Simulation summary

According to DFT (PBEsol), ScZnInO4 (R3m, rhombohedral) has a cell parameter a of 3.392 Å, a c-axis lattice parameter of 26.36 Å, a theoretical density of 5.483 g cm⁻³ and an average distance from each atom to its closest neighbor of 2.025 Å.

According to DFT (PBEsol), Li2CdSnGe2 (R3m) has a cell parameter a of 4.452 Å, a c-axis lattice parameter of 21.80 Å, a theoretical density of 5.197 g cm⁻³ and an average distance from each atom to its closest neighbor of 2.648 Å.

At the PBE+D3(BJ) level, beta-InSe shows a cell parameter a of 4.020 Å, a c-axis lattice parameter of 16.71 Å, a theoretical density of 5.504 g cm⁻³ and an average distance from each atom to its closest neighbor of 2.655 Å. As measured, it has a = 4.005, c = 16.66 Å (beta polytype, hexagonal, single crystal, X-ray diffraction) and a density of 5.55 g/cm³ (hexagonal).

At the DFT-LDA level, Fe2CoNi (P4/mmm) (-0.5% biaxial strain in the (001) plane) shows a cell parameter a of 2.402 Å, a c-axis lattice parameter of 6.925 Å, a theoretical density of 9.535 g cm⁻³, an average distance from each atom to its closest neighbor of 2.401 Å, a min. Co–1NN distance of 2.401 Å and a maximum first-shell bond length around cobalt of 2.402 Å.

According to DFT (PBE), Hf2W2C3 (R-3m, rhombohedral) (+1.5% axial strain in the [0001] direction) has a cell parameter a of 3.156 Å, a c-axis lattice parameter of 31.40 Å, a theoretical density of 13.99 g cm⁻³, an average distance from each atom to its closest neighbor of 2.199 Å, a min. W–1NN distance of 2.169 Å and a maximum first-shell bond length around tungsten of 2.264 Å.

According to r2SCAN meta-GGA, KLaSn2O6 (P4/mmm, tetragonal) has a cell parameter a of 4.055 Å, a c-axis lattice parameter of 8.167 Å, a theoretical density of 6.325 g cm⁻³, an average distance from each atom to its closest neighbor of 2.186 Å, a min. O–1NN distance of 2.006 Å and a maximum first-shell bond length around oxygen of 2.077 Å.

At the DFT (PBEsol) level, CsTe2O6 (R-3m, rhombohedral) shows a cell parameter a of 7.344 Å, a c-axis lattice parameter of 18.32 Å, a theoretical density of 5.635 g cm⁻³ and an average distance from each atom to its closest neighbor of 2.088 Å. As measured, it has a = 7.292, c = 18.332 Å.

According to DFT (PBEsol), RbKSn2O3 (R-3m, rhombohedral) (+1% (0001) biaxial strain) has a cell parameter a of 6.156 Å, a c-axis lattice parameter of 14.34 Å, a theoretical density of 4.340 g cm⁻³, an average distance from each atom to its closest neighbor of 2.338 Å, a min. O–1NN distance of 2.062 Å and a maximum first-shell bond length around oxygen of 2.062 Å.

At the PBE+D3(BJ) level, β-GaS (P63/mmc, hexagonal) (-2.25% (0001) biaxial strain) shows a cell parameter a of 3.506 Å, a c-axis lattice parameter of 15.58 Å, a theoretical density of 4.077 g cm⁻³, an average distance from each atom to its closest neighbor of 2.318 Å, a min. S–1NN distance of 2.318 Å and a maximum first-shell bond length around sulfur of 2.318 Å. When unstrained GaS (GaS type, P63/mmc) is measured, a = 3.585 Å. When unstrained GaS (P63/mmc) is measured, the density is 3.86 g/cm³ (298 K).

According to DFT (PBEsol), Ru (+0.5% (0001) biaxial strain) has a cell parameter a of 2.702 Å, a c-axis lattice parameter of 4.237 Å, a theoretical density of 12.53 g cm⁻³, an average distance from each atom to its closest neighbor of 2.631 Å, a min. Ru–1NN distance of 2.631 Å and a maximum first-shell bond length around ruthenium of 2.702 Å. Experiment gives unstrained Ru (hcp, P63/mmc) a = 2.706, c = 4.282 Å and a density of 12.2 g/cm³ (293 K).

At the DFT (PBE) level, YSc2InN4 (P4mm, tetragonal) (external pressure of 5 GPa) shows a cell parameter a of 3.274 Å, a c-axis lattice parameter of 9.288 Å, a theoretical density of 5.833 g cm⁻³, an average distance from each atom to its closest neighbor of 2.228 Å, a min. Y–1NN distance of 2.320 Å and a maximum first-shell bond length around yttrium of 2.419 Å.

At the DFT (PBEsol) level, ZrO2 (Pca21, orthorhombic) shows a cell parameter a of 5.258 Å, a lattice parameter b of 5.054 Å, a c-axis lattice parameter of 5.073 Å, a theoretical density of 6.070 g cm⁻³, an average distance from each atom to its closest neighbor of 2.068 Å and a shortest distance between zirconium and a neighbouring atom of 2.037 Å. Measurements on ZrO2 (Pca21) find a = 5.26, b = 5.068, c = 5.077 Å (diffraction, on the paper's own axes). Measurements on ZrO2 (baddeleyite, P21/c) find a density of 5.82 g/cm³ (mineral).

According to DFT (PBEsol), TiO2-II (Pbcn) has a cell parameter a of 4.541 Å, a lattice parameter b of 5.498 Å, a c-axis lattice parameter of 4.886 Å, a theoretical density of 4.349 g cm⁻³, an average distance from each atom to its closest neighbor of 1.871 Å and a shortest distance between titanium and a neighbouring atom of 1.871 Å. Measurements on it find a = 4.531, b = 5.501, c = 4.906 Å (powder, on the paper's own axes) and a density of 4.33 g/cm³ (columbite TiO2-II).

According to rev-vdW-DF2, AsF5 (I4/m) (-0.5% biaxial strain in the (001) plane) (remark: doubtful) has a cell parameter a of 6.411 Å, an average distance from each atom to its closest neighbor of 1.775 Å and a min. F–1NN distance of 1.742 Å.

At the r2SCAN meta-GGA level, PbTiN2 (P4/nmm, tetragonal) shows a cell parameter a of 3.889 Å, a c-axis lattice parameter of 7.626 Å, a theoretical density of 8.150 g cm⁻³ and an average distance from each atom to its closest neighbor of 2.055 Å.

According to DFT (PBEsol), MnCoNi2 (Pmm2, orthorhombic) (-3% (001) biaxial strain) has a cell parameter a of 3.374 Å, a lattice parameter b of 3.391 Å, a c-axis lattice parameter of 10.76 Å, a theoretical density of 9.360 g cm⁻³, an average distance from each atom to its closest neighbor of 2.392 Å and a min. Ni–1NN distance of 2.392 Å.

According to PBE+U, GdGaSn2 (I-42d, tetragonal) has a cell parameter a of 4.421 Å and a c-axis lattice parameter of 42.61 Å.

According to DFT (PBE), MgCdZn2S4 (P3m1, trigonal) (-2% axial strain in the [0001] direction) has a cell parameter a of 3.996 Å, a c-axis lattice parameter of 12.80 Å, a theoretical density of 3.711 g cm⁻³, an average distance from each atom to its closest neighbor of 2.389 Å, a min. Mg–1NN distance of 2.437 Å and a maximum first-shell bond length around magnesium of 2.446 Å.

At the DFT (PBE) level, TaMo2C3 (P-6m2, hexagonal) (-1.6% axial strain in the [0001] direction) shows a cell parameter a of 2.970 Å, a c-axis lattice parameter of 16.82 Å, a theoretical density of 10.57 g cm⁻³, an average distance from each atom to its closest neighbor of 2.197 Å, a min. Ta–1NN distance of 2.230 Å and a maximum first-shell bond length around tantalum of 2.273 Å.

At the rev-vdW-DF2 level, C (R-3m, rhombohedral) (+1.2% (0001) biaxial strain) shows a cell parameter a of 2.495 Å, a c-axis lattice parameter of 20.61 Å, a theoretical density of 2.154 g cm⁻³, an average distance from each atom to its closest neighbor of 1.440 Å, a min. C–1NN distance of 1.440 Å and a maximum first-shell bond length around carbon of 1.440 Å. Experiment gives unstrained C (hexagonal, P63/mmc) a density of 2.25 g/cm³ (293 K).

At the DFT (PBE) level, Rb4PtPdF12 (R-3m, rhombohedral) shows a cell parameter a of 6.240 Å, a c-axis lattice parameter of 30.57 Å, a theoretical density of 4.210 g cm⁻³, an average distance from each atom to its closest neighbor of 2.218 Å, a min. F–1NN distance of 1.949 Å and a maximum first-shell bond length around fluorine of 1.968 Å.

At the DFT (PBEsol) level, SiO2 (P6522, hexagonal) shows a cell parameter a of 7.333 Å, a c-axis lattice parameter of 7.048 Å, a theoretical density of 1.824 g cm⁻³, an average distance from each atom to its closest neighbor of 1.611 Å and a shortest distance between silicon and a neighbouring atom of 1.611 Å. In the lab, SiO2 (α tridymite, C2/c) shows a density of 2270 kg/m³.

According to DFT (PBEsol), PbAl2S4 (Cccm, orthorhombic) (-1% (001) biaxial strain) has a cell parameter a of 5.857 Å, a lattice parameter b of 10.19 Å, a c-axis lattice parameter of 10.43 Å, a theoretical density of 4.158 g cm⁻³, an average distance from each atom to its closest neighbor of 2.363 Å and a min. Al–1NN distance of 2.239 Å. Experimentally, unstrained PbAl2S4 (tetragonal) has a density of 4.08 g/cm³ (X-ray density).

At the DFT (PBEsol) level, In2AlN2P (Pm, monoclinic) shows a cell parameter a of 6.224 Å, a lattice parameter b of 3.548 Å, a c-axis lattice parameter of 8.896 Å, a theoretical density of 5.343 g cm⁻³, an average distance from each atom to its closest neighbor of 2.109 Å and a lattice angle β of the conventional cell of 92.89 deg.